HSE12 predicts that HfZr2SSe5 (space group P3m1) has a calculated smallest direct gap of 1.982 eV.
HSE06 predicts that BaSeBr (space group Immm) has a calculated smallest direct gap of 2.907 eV.
GW (G0W0@PBE) gives In₄Se₃S (space group P3m1) a calculated smallest direct gap of 1.073 eV.
HSEsol predicts that RbK₅P₂ (space group P3m1) has a calculated smallest direct gap of 0.901 eV.
LDA gives CsKZnPb (space group Ama2) (at the lattice parameters of CsKCdPb) (remark: doubtful: the gap is so narrow that the bands may be crossed or inverted) a calculated smallest direct gap of 0.375 eV.
PBEsol gives Cd₄HgZnTe₆ (space group P3m1) (uniaxial strain ∥ [0001]: +1%) a calculated smallest direct gap of 0.221 eV.
HSE06+D3 predicts that C₂H₆Cd (space group P2₁/c) has a calculated smallest direct gap of 4.984 eV.
Experimentally, unstrained PbO (P4/nmm) has a smallest direct gap of 2.84 eV (300 K, optical absorption). r2SCAN predicts that litharge (PbO) (uniaxial strain ∥ [110]: +2%) has a calculated smallest direct gap of 2.634 eV.
DD-r²SCANH predicts that C10H20MgO12 (space group P-1) (at 0.5 GPa) has a calculated smallest direct gap of 6.127 eV.
HSE06 predicts that Pb2CdBr6 (space group P-31m) (-1.5% uniaxial strain along [11-20]) has a calculated smallest direct gap of 3.638 eV.
r²SCAN+rVV10 predicts that C₃I₃N₃ (space group R3̄c) (at 4.5 GPa) has a calculated smallest direct gap of 2.274 eV.
HSE06 gives Ag₂CdSiSe₄ (space group Pmn2₁) a calculated smallest direct gap of 1.492 eV and a median energy of the optical transitions of 5.919 eV.
PBEsol gives Ag₂ZnGa₂S₅ (space group Cm) (ε_biax = -0.5% in the (001) plane) a calculated smallest direct gap of 0.511 eV.
Measurements on CdSnP2 (I-42d) find a band gap of 1.17 eV. r²SCAN0 predicts that CdSnP₂ (space group P4̄m2) has a calculated smallest direct gap of 1.516 eV and a median energy of the optical transitions of 5.389 eV.
HSE06 gives PbSiOSe₂ (space group P2₁2₁2₁) a calculated smallest direct gap of 2.532 eV, a shear modulus (Hill average) of 16.04 GPa, a Young's modulus (Hill average) of 41.40 GPa, a Poisson's ratio (Hill average) of 0.291, a longitudinal speed of sound in a polycrystal of 3.182 km/s and a transverse speed of sound in a polycrystal of 1.728 km/s.
PBE0 gives Sc₂O₂Se (space group Immm) a calculated smallest direct gap of 4.570 eV.
When CaTiO3 (orthorhombic perovskite, Pnma) is measured, the smallest direct gap is 3.5 eV (Gamma-Gamma, approximate). PBE0 predicts that tetragonal CaTiO₃ has a calculated smallest direct gap of 4.583 eV.
HSE06 gives SrGe2I6 (space group C2/m) (-1% biaxial strain in the (001) plane) a calculated smallest direct gap of 3.117 eV.
r2SCAN predicts that BaLuCuS3 (space group Cmcm) has a calculated smallest direct gap of 1.571 eV.
GW (G0W0@PBEsol) predicts that C₁₂H₁₆NiO₂S₈ (space group P1̄) (at 4 GPa) has a calculated smallest direct gap of 1.352 eV.
PBEsol+D3 predicts that BiAsOS₂ (space group P4/nmm) (at the lattice parameters of BiSbOS₂) has a calculated smallest direct gap of 0.691 eV.
DD-RSH-CAM predicts that C6N4 (space group P21/c) (-0.8% biaxial strain in the (010) plane) has a calculated smallest direct gap of 4.494 eV.
HSE06+D3(BJ) gives HfSnS₂Se₂ (space group Cm) (remark: doubtful) a calculated smallest direct gap of 1.073 eV.
DD-RSH-CAM predicts that CaAsP (space group Pna2₁) has a calculated smallest direct gap of 1.914 eV.